In the lab, Al0.5In0.5N (alloy, wurtzite, P63mc) shows an optical gap of 2.56 eV (film, sputtered on sapphire, degenerate n-type 10^20-10^21 cm-3, Burstein-Moss shifted). PBEsol gives InAlN2 (Cm) (under +1% of biaxial strain in the (10-10) plane (on the ordered crystal's own axes)) a calculated largest energy gap near the Fermi level of 0.785 eV and a calculated occupied-unoccupied gap of 0.785 eV. PBE gives the (0001) surface of TiGe (P63/mmc) (10.1 Å film) an average nearest-neighbour interatomic distance of 2.524 Å, a slab thickness d between the centres of the outermost atoms of 7.830 Å and a shortest interatomic contact of 2.488 Å. PBEsol predicts that ε-dititanium nitride (100) (#136) (12.3 Å thick film) has a work function of 3.3 eV. LAK predicts that ScNbSi (Fmmm) has an electronic density of states near the Fermi level (within about 0.4 eV) of 0.480 states/eV per atom. LDA gives a neutral ruthenium-site vacancy in full-Heusler TiRu2Al (32 atoms per supercell, pure elements as reference) an E_f of 2.4 eV. Experiment gives AlAs (F-43m) a volume of 22.67 Å³/atom (diffraction). PBE predicts that cubic aluminium arsenide has an average volume per atom of 24 Å³/atom. HSE06@PBE predicts that SnSi5 (11-20) (#156) (slab thickness 8.0 Å, H-passivated) has a calculated VBM–CBM gap of 1.8 eV. r²SCAN predicts that a neutral nitrogen-site vacancy (next to 4 Ti and 2 Zr) in ZrTiN2 (#123) (32 atoms per supercell, pure elements as reference) (remark: doubtful: it includes the strain energy of another functional's geometry) has an E_f of 3.1 eV. WC predicts that La2ScInO6 (010) (#14) (11.7 Å thick film) has an E_vac − E_CBM of 2.7 eV. HSEsol predicts that hexagonal diamond elemental silicon (10-10) (slab thickness 6.6 Å, H-passivated) has an E_vac − E_CBM of 3.4 eV. PBE+D3(BJ) predicts that substitutional bismuth on the lead site (site 2 of 2) in Pb2SnI6 (#156) (1 in every 8 substituted) (remark: doubtful: the moment doesn't fit the electron count, so bands are partly filled on this k-mesh) has a M_tot per cell of 0.653 μ_B and a maximum local spin moment of 0.192 μ_B. r²SCAN gives TiMoAl4 (001) (#12) (6.0 Å thick film) an electronic density of states near the Fermi level (within about 0.2 eV) of 0.581 states/eV per atom.